Simulation summary

When a (001) film of Ni (around 9 Å in thickness) is calculated with DFT (PBEsol), the lattice constant a is 2.449 Å, the mean distance to the nearest neighbour is 2.417 Å and the height between the outermost atoms is 6.851 Å.
When a cadmium-on-indium substitution (CdIn) (next to 1 In and 3 Te) in trigonal In2Ga2STe3 (P3m1) (1 of 8 replaced) is calculated with r2SCAN+D3(BJ), the lattice constant a is 4.071 Å, the lattice constant c is 16.95 Å, the mean distance from the doped site to its 4 nearest neighbours is 2.787 Å and the change in volume per atom is -1.466 %.
We ran DFT (PBEsol) on HfTa2C3 (P2/m) and found that its lattice constant a is 5.502 Å, its lattice constant b is 3.173 Å and its lattice constant c is 7.779 Å.
We ran DFT (PBEsol) on a vanadium-on-tin substitution in monoclinic SnSi2Ge3 (Cm) (1 of 5 replaced) and found that its lattice constant a is 6.997 Å, its lattice constant b is 12.12 Å, its lattice constant c is 3.928 Å, its mean distance from the doped site to its 4 nearest neighbours is 2.456 Å and its change in volume per atom is -2.048 %.
When a zirconium-on-hafnium substitution (ZrHf) in cubic intermetallic HfFe2 (Fd-3m) (with 12.5% zirconium) is calculated with DFT (PBEsol), the lattice constant a is 6.892 Å, the mean distance from the doped site to its 16 nearest neighbours is 2.896 Å and the change in volume per atom is 0.253 %.
We ran DFT (PBE) on a nitrogen-on-oxygen substitution (NO) (site 1 of 2) in trigonal Mg2GeO4 (P-3m1) (1 of 16 replaced) and found that its lattice constant a is 6.057 Å, its lattice constant c is 5.042 Å, its mean distance from the doped site to its nearest neighbour is 1.779 Å and its change in volume per atom is 0.704 %.
When In2GaAlP4 (P1) (under -2% of biaxial strain in the (001) plane (on the ordered crystal's own axes)) is calculated with DFT (PBEsol), the lattice constant a is 3.918 Å, the lattice constant b is 6.787 Å and the lattice constant c is 7.045 Å.
We ran PBE+D3(BJ) on P substituting for S (next to 3 Ti) in TiSnS4 (P-3m1) (under -1.2% of biaxial strain in the (0001) plane, 1 in 16) and found that its lattice constant a is 3.488 Å, its lattice constant c is 11.15 Å, its mean distance from the doped site to its 3 nearest neighbours is 2.461 Å and its change in volume per atom is -2.304 %.
We ran DFT-LDA on an indium-on-gallium substitution (InGa) in rhombohedral GaBP2 (R3m) (1 of 7 replaced) and found that its lattice constant a is 3.507 Å, its lattice constant c is 17.63 Å, its mean distance from the doped site to its 4 nearest neighbours is 2.396 Å and its change in volume per atom is 2.014 %.
We ran DFT (PBEsol) on rhombohedral lithium bismuth hafnium oxide (LiBiHf2O6) (R3) and found that its lattice constant a is 5.580 Å and its lattice constant c is 14.20 Å.
When CrMoO6 (P21/m) is calculated with rev-vdW-DF2, the lattice constant a is 4.041 Å, the lattice constant b is 3.575 Å, the lattice constant c is 13.65 Å, the density is 4.109 g/cm³, the mean distance to the nearest neighbour is 1.710 Å and the β of the conventional cell is 90.25 °.
When Pt2S2SeTe (P3m1) is calculated with PBE+D3(BJ), the lattice constant a is 3.757 Å, the lattice constant c is 9.518 Å, the density is 9.432 g/cm³, the mean distance to the nearest neighbour is 2.497 Å and the mean spacing of the layers is 9.518 Å.
When a ruthenium-on-cobalt substitution (RuCo) in cubic intermetallic Fe7Co (Im-3m) (1 of 4 replaced) is calculated with DFT (PBEsol), the lattice constant a is 5.610 Å, the mean distance from the doped site to its 8 nearest neighbours is 2.465 Å and the change in volume per atom is 0.943 %.
When tetragonal Zr2AlAsTe2 (P-4m2) is calculated with DFT (PBE), the lattice constant a is 3.791 Å.
We ran r2SCAN meta-GGA on trigonal Cd2Zn2S3Se (P3m1) and found that its lattice constant a is 4.020 Å and its lattice constant c is 13.27 Å.
When rhombohedral potassium cadmium arsenide (K4CdAs2) (R-3m) is calculated with r2SCAN meta-GGA, the lattice constant a is 5.788 Å and the lattice constant c is 27.85 Å. Measurements on it find a = 5.797, c = 27.724 Å (diffraction structure determination).
We ran r2SCAN meta-GGA on Mo9B5P (Amm2) (middle pair) and found that its lattice constant a is 9.489 Å, its lattice constant b is 8.518 Å, its lattice constant c is 8.756 Å and its shortest distance between the two P atoms is 3.141 Å.
We ran DFT (PBE) on an yttrium-on-zirconium substitution (YZr) in trigonal zirconium tungsten carbide (ZrWC) (P3m1) (1 of 9 replaced) and found that its lattice constant a is 3.150 Å, its lattice constant c is 5.116 Å, its mean distance from the doped site to its 3 nearest neighbours is 2.383 Å and its change in volume per atom is 1.019 %.
When Cs2FI (R-3m) is calculated with DFT (PBE), the lattice constant a is 4.812 Å, the lattice constant c is 25.07 Å, the density is 4.080 g/cm³, the mean distance to the nearest neighbour is 3.351 Å and the shortest distance between two atoms is 3.205 Å.
We ran PBE+D3(BJ) on a niobium-on-tungsten substitution (Nb_W) in hexagonal tungsten vanadium sulfide (WVS4) (P-6m2) (1 of 4 replaced) and found that its lattice constant a is 3.171 Å, its lattice constant c is 11.79 Å, its mean distance from the doped site to its 6 nearest neighbours is 2.437 Å and its change in volume per atom is 1.048 %.
We ran DFT (PBE) on tetragonal Zn2SSe (P-4m2) (+3% biaxial strain in the (001) plane) and found that its lattice constant a is 4.073 Å and its lattice constant c is 5.392 Å.
When a phosphorus-on-oxygen substitution (P_O) (site 3 of 3) in orthorhombic thallium vanadium oxide (TlVO3) (Pbcm) (1 of 24 replaced) is calculated with DFT (PBEsol), the lattice constant a is 5.442 Å, the lattice constant b is 10.62 Å, the lattice constant c is 5.759 Å, the mean distance from the doped site to its nearest neighbour is 2.237 Å and the change in volume per atom is 2.091 %.
When a germanium-on-antimony substitution (GeSb) in rhombohedral Ga4PAs2Sb (R3m) (1 of 4 replaced) is calculated with DFT (PBEsol), the lattice constant a is 4.006 Å, the lattice constant c is 39.72 Å, the mean distance from the doped site to its 4 nearest neighbours is 2.414 Å and the change in volume per atom is -1.871 %.
We ran DFT (PBE) on hexagonal Ge3Si (P63mc) and found that its lattice constant a is 4.014 Å and its lattice constant c is 13.15 Å.